Simulation summary

| Compound | Functional | Volume [A^3/atom] | lab value |
|---|---|---|---|
| melilite-type Gd2Be2GeO7 | r²SCAN | 11 | volume 11.29 Å³/atom (diffraction) |